Simulation summary

DFT (PBEsol) predicts that Hg3STe3Zn (space group R3m) (under biaxial strain of +1.2% in the (11-20) plane) has a volume of 31 Å³/atom.
r²SCAN-L gives RuN2 (ruthenium dinitride) (space group Pnnm) (+1.5% strain applied along the [001] axis) a volume of 9 Å³/atom.
r²SCAN+D3(BJ) gives Ba2LaO6Sb (space group Fm-3m) a volume of 16 Å³/atom.
rVV10 predicts that 1T-platinum diselenide (space group P-3m1) has a volume of 22 Å³/atom. In the lab, PtSe2 (P-3m1) shows a volume of 20.18 Å³/atom (diffraction).
vdW-DF3-opt2 predicts that BaO8Si2Sr2Zn (space group P-3m1) has a volume of 13 Å³/atom.
MACE-MPA-0 (machine-learned potential) predicts that AlBaGaTe4 (space group P-42m) has a volume of 37 Å³/atom.
PET-OMat-S+D3(BJ) (machine-learned potential) gives CdMgTe5Zn3 (space group R3m) a volume of 30 Å³/atom.
rVV10 predicts that SbBr3 (antimony tribromide) (space group P-1) (at 2 gigapascals) has a volume of 31 Å³/atom. Measurements on SbBr3 (P212121) at ambient pressure find a volume of 34.39 Å³/atom (diffraction).
DFT (LDA) predicts that Hf3N4 (space group R-3m) has a volume of 12 Å³/atom. As measured, Hf3N4 (I-43d) has a volume of 10.75 Å³/atom (diffraction).
r²SCAN+D4 gives As2Ba4BrH (space group R-3m) (under biaxial strain of +3% in the (0001) plane) a volume of 35 Å³/atom.
PET-OMat-S (machine-learned potential) predicts that Ge5Si3 (space group P-43m) has a volume of 22 Å³/atom.
TM gives AuPtY2 (space group P4/mmm) a volume of 22 Å³/atom.
vdW-DF predicts that Au2CuNiSn2 (space group Immm) (at 4 gigapascals) has a volume of 19 Å³/atom.
SCAN+rVV10 gives NbTa3 (space group Fm-3m) a volume of 18 Å³/atom.
OFR2 predicts that Ti3Ag (space group Pm-3n) has a volume of 16 Å³/atom. Measurements on Ti3Ag (P4/mmm) find a volume of 17.31 Å³/atom (diffraction).
hybrid DFT (HSE06) gives CGe2Si6Sn (space group Cm) a volume of 20 Å³/atom.
DFT (r2SCAN) gives Nb3Mo (space group Cmcm) a volume of 17 Å³/atom.
hybrid DFT (HSE06) predicts that AlIr2SiSr2 (space group P4mm) (under biaxial strain of -4.5% in the (001) plane) has a volume of 24 Å³/atom.
r²SCAN+D3(BJ) predicts that B3 beryllium telluride (under biaxial strain of -1.2% in the (110) plane) has a volume of 22 Å³/atom.
HSE06+D3(BJ) gives HfMoS3Te (space group P3m1) (at 4 gigapascals) a volume of 19 Å³/atom.
rVV10 predicts that BiSeBr (bismuth selenobromide) (space group P2_1/m) has a volume of 33 Å³/atom.
DFT (r2SCAN) gives InSnSb (space group P63mc) (+1.2% uniaxial strain along [0001]) a volume of 30 Å³/atom.
TPSS gives CaSe3Sn2 (space group P-3m1) a volume of 27 Å³/atom.
DFT (r2SCAN) gives Ba2STe (space group R-3m) a volume of 38 Å³/atom.
MS-PBEl predicts that Hf3InTi2 (space group Cmmm) (at 1.5 gigapascals) has a volume of 20 Å³/atom.
DFT (r2SCAN) predicts that CHf5Zr (space group Cm) has a volume of 20 Å³/atom.
DFT (LDA) gives AlMoNiW (space group F-43m) a volume of 14 Å³/atom.
hybrid DFT (HSE06) predicts that TaPt3 (space group Pm-3m) has a volume of 16 Å³/atom. Measurements on TaPt3 (Pmmn) find a volume of 15.39 Å³/atom (diffraction).
AM05 predicts that AgAlTi2 (space group P4/mmm) has a volume of 16 Å³/atom.
HISS+SOC gives Co2NiSi3 (space group C2/m) a volume of 11 Å³/atom.
PET-OMAD-S (machine-learned potential) predicts that AlB2N3 (space group P3m1) (under biaxial strain of +2% in the (11-20) plane) has a volume of 8 Å³/atom.
DFT (r2SCAN) predicts that Hf4PtZn (space group Cmmm) has a volume of 19 Å³/atom.